According to rev-vdW-DF2, AlLiP$_2$Se$_6$ (No. 149) has a volume of 23.2 Å³ per atom.
At the HSE06 hybrid DFT level, MoZrLi$_2$O$_6$ (No. 146) shows an electronic permittivity of 4.56, a lowest optical vibration at Γ of 156 cm⁻¹ and a highest vibration at Γ, with the longitudinal shift of 918 cm⁻¹.
At the r2SCAN meta-GGA level, InAu$_5$La (No. 119) shows a resistivity at 300 K of 30.5 μΩ cm.
At the r²SCAN+rVV10 level, CdI2-type HfS$_2$ (remark: without LO-TO splitting) shows a top optical phonon of 335 cm⁻¹. Measurements on HfS2 (P-3m1) find a highest zone-centre phonon of 340.2 cm⁻¹ (1T, 300 K, Raman scattering).